Calculated properties

trigonal In3GaS4 in P3m1
functional: PBE+D3(BJ)
mean electron mass: 0.15 m_e

tetragonal Ni2GaAl in P4/mmm, +2% (110) biaxial strain
functional: DFT-LDA
density of states within about 0.2 eV of the Fermi level: 0.416 states/eV per atom
mean Fermi velocity: 6.865 10⁵ m/s
energy relative to the unstrained cell: 4.771 meV/atom
mean in-plane stress, positive in tension: 3.252 GPa

tetragonal CdSn3Cu2O6 in P4mm
functional: r²SCAN
net moment: 0.03 μB/atom

monoclinic CuSbBr2I2 in P2/m, at a pressure of 1.5 GPa
functional: LDA+U
remark: doubtful
hole mass (harmonic mean over directions): 0.598 m_e

hexagonal RbO in P-62m
functional: DFT-LDA
volume: 19.1 Å³/atom

Ni12LiAl3 in P4/mmm
functional: GGA-PBEsol
net moment: 0.24 μB/atom

monoclinic Sn2Ge3SiN8 in Cm, -2.4% strain applied along the [001] axis
functional: GGA-PBEsol
volume: 10.6 Å³/atom

hexagonal HfZr2N3 in P63/mmc
functional: r²SCAN
remark: doubtful: it includes the strain energy of another functional's geometry
energy relative to the P-6m2 order: -0.144 meV/atom

orthorhombic WRe3O12 in Pmm2
functional: GGA-PBEsol
remark: doubtful: it includes the strain energy of another functional's geometry
energy of formation: -1.66 eV/atom

rhombohedral Sn2Ge3Si3 in R3m
functional: SCAN
remark: doubtful: it includes the strain energy of another functional's geometry
energy of formation: 0.12 eV/atom

orthorhombic WMo3Te8 in Imm2
functional: rev-vdW-DF2
remark: doubtful
mean electron mass: 0.48 m_e

Tl4Ga4S3Se5 in P3m1, +2% biaxial strain in the (0001) plane, other dimensions held
functional: DFT-LDA
energy relative to the unstrained cell: 6.131 meV/atom
mean in-plane stress, positive in tension: 1.870 GPa

trigonal HfMoN in P3m1
functional: GGA-PBEsol
resistivity times mean free path, ρλ (mean over directions): 14.22 10⁻¹⁶ Ω m²
resistivity times mean free path, ρλ (in the basal plane): 14.13 10⁻¹⁶ Ω m²
resistivity times mean free path, ρλ (along c): 14.38 10⁻¹⁶ Ω m²
Poisson's ratio (Hill average): 0.275
longitudinal speed of sound in a polycrystal: 5.893 km/s
transverse speed of sound in a polycrystal: 3.283 km/s

monoclinic Pt3NiGe2Si2 in Pm
functional: GGA-PBEsol
lattice constant a: 5.575 Å
lattice constant b: 3.554 Å
lattice constant c: 5.951 Å
density: 11.90 g/cm³
mean distance to the nearest neighbour: 2.409 Å
β of the conventional cell: 90.41 °

tetragonal Cs2AuAlI6 in P4/mmm
functional: PET-OMAD-S (machine-learned potential)
energy of formation: -0.97 eV/atom

rhombohedral Sb2SSeTe in R3m
functional: HSE
calculated band gap: 0.81 eV

CuAu-ordered AlGaN2
functional: GW (G0W0 from PBEsol)
calculated smallest direct gap: 4.564 eV

Ga2PAs in Cm
functional: GGA-PBE
energy of formation: -0.38 eV/atom

trigonal GaAlNSb in P3m1, lattice fixed to that of InAlNSb
functional: GGA-PBEsol
density of states within about 0.2 eV of the Fermi level: 0.333 states/eV per atom

Au2CdGeO4 in P-3m1
functional: PBE+D3(BJ)
volume: 13.6 Å³/atom

orthorhombic TiVSi4 in Amm2
functional: PET-MAD-S 1.6 (machine-learned potential)
volume: 13.4 Å³/atom

monoclinic HfCl4 in P2/c
functional: PBE+D3(BJ)
lattice constant a: 6.308 Å
lattice constant b: 7.387 Å
lattice constant c: 6.175 Å
density: 3.899 g/cm³
mean distance to the nearest neighbour: 2.376 Å
β of the conventional cell: 108.6 °
experiment: a = 6.327, b = 7.377, c = 6.2 Å (diffraction, on the paper's own axes), density = 3.9 g/cm³

cubic KNaO in F-43m, at a pressure of 15 GPa
functional: PET-OMAD-S (machine-learned potential)
volume: 14.2 Å³/atom

monoclinic InB5N4Sb2 in Cm
functional: rev-vdW-DF2
remark: doubtful: the cells may differ in a second way, such as a distortion that only some of them made, so their differences needn't come from the stated change
density: 4.829 g/cm³
mean distance to the nearest neighbour: 1.732 Å
lattice constant a: 15.54 Å
lattice constant b: 2.713 Å
lattice constant c: 9.241 Å
β of the conventional cell: 124.2 °